With a learned potential, on a structure that the potential relaxed and DFT didn't, we obtain for tetragonal lanthanum platinum borocarbide [I4/mmm] a MLIP-relaxed volume (no DFT relaxation) of 13.25 Å³/atom, a ΔEf with both energy and relaxation from an ML potential instead of DFT of -0.674 eV per atom and a ΔE_MLIP vs. competing phases (MLIP-relaxed, not DFT-relaxed) of -8 meV per atom.
With DFT-r2SCAN, we obtain for orthorhombic gold monochloride [Cmme] a computed energy band gap of 2.15 eV.
With phonons alone in r2SCAN, at 300 K, we obtain for cubic MgRh2Al [Fm-3m] an electronic mean free path ℓ at room temperature calculated with r²SCAN of 40.9 nm.
With DFT (LDA), we obtain for rhombohedral tungsten(VI) oxide [R3c] an atomic volume of 13.2 Å³/atom. Experimentally, WO3 (P21/c) has a volume of 13.24 Å³/atom (diffraction).
Calculations on rhombohedral HfTiC2 [R-3m] with DFT-PBEsol yield a thermal pressure coefficient at room temperature (PBEsol) of 4.39 MPa/K and an abs(mean αL) (PBEsol, 300 K) of 5.9 10⁻⁶/K.
Calculations on niobium metal with linear response in r2SCAN yield an electron-phonon coupling constant λ of 1.60. As measured, Nb (Im-3m) has an electron–phonon coupling constant of 0.9 (by McMillan's formula, from measured Tc and Debye temperature).
Calculations on cotunnite-type SnCl2 [Pnma] with rev-vdW-DF2 yield an atomic volume of 26.8 Å³/atom. As measured, it has a volume of 26.49 Å³/atom (diffraction).
Calculations on trigonal ZrBCl [P-3m1] with optB86b-vdW yield a mass density of 4.90 g/cm3, a formation energy with respect to competing phases of 0 meV per atom and a density of states at the Fermi energy of 0.22 per eV per atom.
Calculations on orthorhombic germanium difluoride [P212121] with DFT-HSE06 yield a computed energy band gap of 5.21 eV.
Calculations on cubic NbOs3 [Pm-3m] with DFT-r2SCAN yield a mass density of 18.49 g/cm3, a formation energy with respect to competing phases of 55 meV per atom, an atomization energy per atom of 7.79 eV per atom and a density of states at the Fermi energy of 0.98 per eV per atom.
With r2SCAN+rVV10, we obtain for orthorhombic NaAuTe [Cmme] a lowest optical phonon frequency ω_opt(Γ) of 37 1/cm and a top of the phonon spectrum at Γ with the LO–TO correction applied of 214 1/cm.
With r2SCAN+rVV10, we obtain for KBa2Cu3P3 [P-6m2] an optical transmission window width above the lowest-energy plasmon of 0.00 eV, a spectral width of the hyperbolic region of 0.36 eV, a C*ab of 7, a lightness L* of 58, a red–green coordinate a* of 7 and a b* (yellowness/blueness) of 3.
Calculations on orthorhombic palladium dioxide [Pnnm] (temperature: 300) with Boltzmann equation in PET-OMAD (on a structure that the potential relaxed and DFT didn't) yield a direction-averaged lattice thermal conductivity at room temperature from the phonon BTE with a machine-learning interatomic potential of 54.30 W/(m K), a phonon thermal conductivity in the direction of highest conductivity at room temperature from Boltzmann transport calculations with an ML potential of 70.40 W/(m K), a smallest eigenvalue of κ_lat (ML potential, phonon BTE, T = 300 K) of 45.7 W/(m K), a κL,max/κL,min at room temperature (MLIP, BTE) of 1.54, a κL,avg (300 K, isotopically pure, BTE, MLIP) of 58.40 W/(m K) and an avg. phonon linewidth/frequency (300 K, BTE, ML potential) of 0.5 %.
Calculations on tetragonal La2TbS4 [I-42d] with DFT-r2SCAN yield an atomic volume of 22.9 Å³/atom.
With DFT-r2SCAN, we obtain for AgNbO3 [Pmc21] a magnetic moment of 0.00 μB/atom.
With r2SCAN+rVV10, we obtain for Cs4PtAu3 [C2/m] a minimum plasma frequency over polarization directions of 1.36 eV, a solar absorptance αs (flat surface) of 67 %, a negative of the ratio of the real to the imaginary part of the permittivity at 1064 nm of 1.59, a R at 1064 nm of 40 %, a daylight transmittance at a film thickness of 10 nm of 71 % and a difference in %R between polarizations (λ = 1064 nm) of 76 points.